Computed values

We ran BLYP on cubic TiFeSb in F-43m, no. 216 and found that its DOS within ~0.2 eV of EF is 0.939 states/eV per atom, its mean magnitude of the group velocity on the Fermi surface is 2.108 10⁵ m/s, its spin polarization near EF is -71.22 % and its largest single-site spin moment (m_max) is 1.149 Bohr magnetons.

When monoclinic SnGeSi4O12 in C2, no. 5 is calculated with PBEsol, the volume is 13.6 Å³ per atom.

We ran PBEsol on rhombohedral InGaS3 in R3c, no. 161 and found that its reciprocal of the direction-averaged inverse hole effective mass is 0.610 m_0, its Voigt–Reuss–Hill shear modulus is 27.15 GPa, its aggregate Young's modulus Y (VRH) is 73.77 GPa, its c11 is 141.1 GPa and its c12 is 80.81 GPa.

When C substituting for N (site 2 of 7) in In5GaAlN7 in Cm (1 in 21) is calculated with PBE, the substitutional energy is 2.83 eV.

When the tetragonal Pb2SnTiO6 (100) surface in I4/m, no. 87 (8.5 Å film) is calculated with LAK (remark: doubtful: it includes the strain energy of another functional's geometry), the E_surf is 1.13 J m-2.

We ran PBEsol on Sn incorporated on the Sb sublattice (Sn(Sb)) in rock salt YSb (6.25% Sn) and found that its DOS within ~0.4 eV of EF is 0.212 states/eV per atom.

We ran r2SCAN on rhombohedral Ba3Al3SiGe2 in R32, no. 155 and found that its DOS within ~0.4 eV of EF is 0.463 states/eV per atom.

We ran HSE06 on a neutral O vacancy defect (Vac(O)) in a sheet of Tl2O (36-atom cell) and found that its electron affinity is 3.66 eV.

We ran WC on the (11-20) surface of GaAlNP in R3m (7.1 Å film) and found that its electron affinity is 4.50 eV.

We ran PBE on B2 CoAl in Pm-3m (remark: doubtful: it includes the strain energy of another functional's geometry) and found that its heat of formation is -0.60 eV per atom. In experiments on it, the formation enthalpy is -110.5 kJ/mol, or -0.5726 eV/atom (cubic, 298 K).

When fcc Al is calculated with PBEsol, the ν (Hill average) is 0.337, the longitudinal acoustic velocity (polycrystalline average) is 6.627 km s⁻¹, the transverse wave speed cT in a polycrystalline solid is 3.283 km s⁻¹ and the Debye temperature from elastic wave velocities is 433.2 K. As measured, it has a Poisson's ratio of 0.34, a longitudinal speed of sound of 6.42 km/s (approximate), a transverse speed of sound of 3.08 km/s (polycrystal, 293 K) and a Debye temperature of 394 K (fcc, mean value).

We ran HSEsol on the Si-I (111) surface (6.3 Å film, hydrogen-capped) and found that its electron affinity is 3.31 eV.

We ran MACE-MPA-0 (machine-learned potential) on tetragonal Nb5Sb4 in I4/m, no. 87 and found that its volume is 21.3 Å³ per atom. Measurements on it find a volume of 21.02 Å³/atom (diffraction).

When the (11-20) surface of MgCdZnTe3 in P3m1 (6.8 Å film) is calculated with HSE06@PBE, the calculated minimum direct band gap is 2.520 eV.

When a free-standing 2D crystal of 1T-PtSe2 in P-3m1, no. 164 (1 layer) is calculated with PBEsol, the electron affinity is 4.29 eV.

We ran LDA on the monoclinic ordered GeS0.5Te0.5 (010) surface in Cm, no. 8 (8.1 Å film) (remark: doubtful: it includes the strain energy of another functional's geometry) and found that its E_surf is 0.42 J m-2.